Calculated properties

We ran r2SCAN+rVV10 on DyHCl2 (P21/m, #11) and found that its G is 16 GPa and its tensile modulus is 40 GPa. We ran r2SCAN+U on Cu5O2(PO4)2 (P-1, #2) and found that its magnetization M is 0.00 μB per atom. We ran DFT-PBEsol on CuHg2AlTe4 (I-4, #82) (temperature: 300, grain: 20) (remark: without scattering by electrons) and found that its largest principal value of the PBEsol BTE lattice thermal conductivity tensor at room temperature is 1.75 W/m·K, its directionally averaged isotopically pure lattice thermal conductivity κ_lat at room temperature from the Boltzmann transport equation with the PBEsol functional is 1.68 W/m·K, its phonon thermal conductivity in the a direction at room temperature from the BTE with PBEsol force constants is 1.64 W/m·K, its κph,b (300 K, PBEsol BTE) is 1.64 W/m·K and its PBEsol phonon thermal conductivity in the c direction at room temperature from the Boltzmann transport equation is 1.75 W/m·K. When Sr2W3O10 (C2/m) is calculated with r2SCANh, the theoretical density is 7.67 g/cm3 and the energy relative to competing phases is 93 meV atom⁻¹. When ZrPtGe (Pnma) is calculated with DFT-r2SCAN, the G is 89 GPa and the tensile modulus is 229 GPa. When Sr3W2O9 (C2/c, #15) is calculated with DFT-HSE06, the calculated smallest valence-to-conduction band separation at the same k-point is 4.45 eV, the theoretical density is 7.08 g/cm3 and the energy relative to competing phases is 29 meV atom⁻¹. When Zn3In2Te6 (C2, #5) is calculated with DFT-r2SCAN, the theoretical density is 5.57 g/cm3, the energy relative to competing phases is 9 meV atom⁻¹ and the cohesive energy is 2.59 eV/atom. When strontium lutetium oxide (Pnma, #62) is calculated with DFT-HSE06, the calculated smallest valence-to-conduction band separation at the same k-point is 5.31 eV. When Ta2Te3 (C2/m, #12) is calculated with rev-vdW-DF2, the cell volume per atom is 26.2 Å³/atom. As measured, Ta2Te3 (C2/m) has a volume of 25.83 Å³/atom (diffraction). When Na2ZnPtO4 (P2/c, #13) (temperature: 600, bands: hse06, carriers: holes, doping: 19) is calculated with r2SCAN's bands fitted to HSE06's (with spin-orbit coupling), the HSE06 band gap of the underlying bands, including spin–orbit coupling is 3.65 eV. We ran DFT-HSE06 on delafossite YCuO2 (R-3m, #166) and found that its cell volume per atom is 15.3 Å³/atom. When OsAl3 (P42/mnm, #136) is calculated with DFT-HSE06, the calculated smallest valence-to-conduction band separation at the same k-point is 1.44 eV and the calculated E_gap with SO coupling is 0.85 eV. We ran DFT-r2SCAN on Na2MgSnS4 (I-4, #82) and found that its bulk modulus K is 28 GPa. We ran DFT-HSE06 on Ca3PN (Pm-3m, #221) and found that its calculated VBM–CBM gap is 1.61 eV. When Sr5(AsO4)3F (P63/m, #176) is calculated with G0W0 with spin-orbit coupling, the calculated VBM–CBM gap is 7.36 eV. When La2SnO5 (Pnma) is calculated with DFT-HSE06, the enthalpy of formation is -2.88 eV/atom.